Sr2Ti2As2OF2 (I4/mmm): calculated and measured properties

Lattice constant c
- calculated, r2SCAN: 19.54 Å
- calculated, PBEsol: 19.33 Å
- lab: 19.42 Å

Lattice constant a
- calculated, PBEsol: 4.004 Å
- calculated, r2SCAN: 4.035 Å
- lab: 4.049 Å